Calculated properties

crystal & space group & system & theory & remark & result & experimental value \\
\hline
WMo & Cmme & (001)-plane biaxial strain: -1.5% & DFT-PBEsol & - & lattice parameter along the a axis 3.090 Å; b 4.376 Å; c-axis length 9.009 Å; density 15.25 g/cm^3; average nearest-neighbor distance 2.679 Å; shortest W nearest-neighbour distance 2.679 Å & - \\
GaSn & Imm2 & - & DFT-PBE & - & lattice parameter along the a axis 5.499 Å; b 16.63 Å; c-axis length 3.137 Å; density 6.547 g/cm^3; average nearest-neighbor distance 2.845 Å; closest interatomic contact involving tin 2.902 Å & - \\
PdAuSn$_8$ & C222 & - & DFT-PBE & - & lattice parameter along the a axis 6.634 Å; b 11.79 Å; c-axis length 6.551 Å; density 8.117 g/cm^3; average nearest-neighbor distance 2.843 Å; shortest Au nearest-neighbour distance 2.913 Å & - \\
AlB2-type LuB2 & P6/mmm & -0.5% biaxial strain in the (0001) plane & DFT-r2SCAN & - & lattice parameter along the a axis 3.220 Å; c-axis length 3.707 Å; density 9.807 g/cm^3; average nearest-neighbor distance 2.114 Å; shortest B nearest-neighbour distance 1.859 Å; largest B–ligand distance in the first coordination shell 1.859 Å & unstrained LuB2 (AlB2 type, P6/mmm): density 9.76 g/cm³ (calculated from lattice constants); unstrained LuB2 (hexagonal AlB2 type, P6/mmm): a = 3.239, c = 3.694 Å (powder XRD) \\
Cu$_2$In$_2$SnSb & P$\bar{4}$m2 & (001)-plane biaxial strain: +3% & DFT-PBEsol & - & lattice parameter along the a axis 4.635 Å; c-axis length 6.180 Å; density 7.468 g/cm^3; average nearest-neighbor distance 2.783 Å; shortest In nearest-neighbour distance 2.794 Å; largest In–ligand distance in the first coordination shell 2.794 Å & - \\
high quartz (SiO$_2$) & - & - & DFT-r2SCAN & - & lattice parameter along the a axis 5.062 Å; c-axis length 5.544 Å; density 2.433 g/cm^3; average nearest-neighbor distance 1.609 Å; shortest Si nearest-neighbour distance 1.609 Å; largest Si–ligand distance in the first coordination shell 1.609 Å & a = 5.01, c = 5.47 Å (high quartz (hexagonal), high-temperature form), density 2.533 g/cm³ (high quartz (hexagonal, called α in source), high-temperature form) \\
Ba$_2$VNbO$_6$ & P4/mmm & under uniaxial strain of -1.5% in the [001] direction & DFT-PBEsol & - & lattice parameter along the a axis 4.032 Å; c-axis length 7.907 Å; density 6.648 g/cm^3; average nearest-neighbor distance 2.146 Å; shortest V nearest-neighbour distance 1.981 Å; largest V–ligand distance in the first coordination shell 2.016 Å & - \\
Mg$_3$B$_2$O$_6$ & Pnnm & (010)-plane biaxial strain: -3% & DFT-PBEsol & - & lattice parameter along the a axis 4.368 Å; b 5.484 Å; c-axis length 8.173 Å; density 3.233 g/cm^3; average nearest-neighbor distance 1.554 Å; shortest B nearest-neighbour distance 1.370 Å & Mg3B2O6 (Pnnm): a = 4.497, b = 5.398, c = 8.416 Å (diffraction, on the paper's own axes); unstrained Mg3B2O6 (kotoite, Pnnm): density 3.09 g/cm³ (calculated from cell, X-ray) \\
Hf$_3$ZrO$_8$ & P$\bar{4}$m2 & (001)-plane biaxial strain: -3% & DFT-PBE & - & lattice parameter along the a axis 3.499 Å; c-axis length 10.64 Å; density 9.625 g/cm^3; average nearest-neighbor distance 2.048 Å; shortest O nearest-neighbour distance 2.047 Å; largest O–ligand distance in the first coordination shell 2.049 Å & - \\
Sn$_3$Ge$_3$N$_8$ & P$\bar{6}$ & (0001)-plane biaxial strain: -3% & DFT-PBEsol & - & lattice parameter along the a axis 8.161 Å; c-axis length 3.272 Å; density 6.037 g/cm^3; average nearest-neighbor distance 1.882 Å; shortest N nearest-neighbour distance 1.815 Å; largest N–ligand distance in the first coordination shell 2.114 Å & - \\
GeBi$_2$Sb$_2$Te$_7$ & P3m1 & - & rev-vdW-DF2 & - & lattice parameter along the a axis 4.346 Å; c-axis length 23.83 Å; density 6.931 g/cm^3; average nearest-neighbor distance 3.055 Å; shortest Sb nearest-neighbour distance 3.032 Å; largest Sb–ligand distance in the first coordination shell 3.198 Å & - \\
InAgO & Cmme & pressure: 15 GPa & DFT-PBEsol & doubtful & lattice parameter along the a axis 6.895 Å & - \\
WSe$_2$ & - & atomically thin sheet & DFT-PBEsol & - & lattice parameter along the a axis 3.271 Å; average nearest-neighbor distance 2.524 Å; distance between the outermost atomic planes 3.348 Å & - \\
Hf$_3$Zr$_2$O$_{10}$ & R$\bar{3}$m & - & DFT-PBEsol & - & lattice parameter along the a axis 3.563 Å; c-axis length 43.64 Å; density 9.115 g/cm^3; average nearest-neighbor distance 2.173 Å; shortest O nearest-neighbour distance 2.163 Å; largest O–ligand distance in the first coordination shell 2.202 Å & - \\
Co$_3$Pd & Imm2 & (010)-plane biaxial strain: -1.2% & DFT-PBEsol & - & lattice parameter along the a axis 2.534 Å; b 8.258 Å; c-axis length 4.347 Å; density 10.34 g/cm^3; average nearest-neighbor distance 2.478 Å; shortest Pd nearest-neighbour distance 2.496 Å & - \\
Hf$_4$AuAgAl$_6$ & C2/m & (001)-plane biaxial strain: -1% & DFT-PBEsol & - & lattice parameter along the a axis 8.904 Å; b 5.234 Å; c-axis length 9.192 Å; density 9.711 g/cm^3; average nearest-neighbor distance 2.737 Å; shortest Ag nearest-neighbour distance 2.582 Å & - \\